Calculated properties

Formula; Symmetry; Case; Functional; Remark; Highest optical phonon frequency at Γ [1/cm]; expt.
ScSbFe2O6; R3; -; DFT (PBEsol); "not the ground state; without LO-TO splitting"; 549; -
SnLa2MgO6; R-3; [0001] axis strained uniaxially by +0.8%; HISS; without LO-TO splitting; 720; unstrained SnLa2MgO6 (P21/c): highest zone-centre phonon 668.6 cm⁻¹ (powder, Raman)